Computed values

According to r2SCAN+rVV10, without spin-orbit coupling, averaged at 300 K, over all directions, HoFeO3 (#62) has an average hole effective mass of 2.22 m0.
According to the study of doping limits (r2SCAN+rVV10, against HSE06's band edges), orpiment (As2S3) (P21/c) has a CBM energy minus n-type Fermi-level pinning energy of 0.38 eV and a p-type Fermi level limit above E_v of 0.07 eV.
According to r²SCAN, Ca2Ga2O5(110) surface (#46) has a γ_surf of 1.38 J/m2.
At the r2SCAN+rVV10, against HSE06's band edges level, an I interstitial (I_i) in In7Te10 (#155) shows a donor transition level below the conduction band minimum of 0.72 eV, an acceptor ionisation energy (E_A − E_V) of 1.00 eV and a distance of the deepest charge transition level from the closer band edge of 0.72 eV.
At the r²SCAN level, loellingite FeAs2(110) surface (NSP calculation) shows a γ_surf of 1.66 J/m2.
At the r2SCAN, against HSE06's band edges level, a Mg interstitial (Mg_i) in AgPS (#62) shows a donor transition level below the conduction band minimum of 0.37 eV and a distance of the deepest charge transition level from the closer band edge of 0.37 eV.
According to r2SCAN+U, orthorhombic LaFeO3 (Pnma) has an average volume per atom of 12.2 Å3/atom. In experiments on it, the volume is 12.14 Å³/atom (275 K, diffraction).
At the r²SCAN level, Hf3InC2 MAX phase shows an E_f of -0.94 eV atom⁻¹.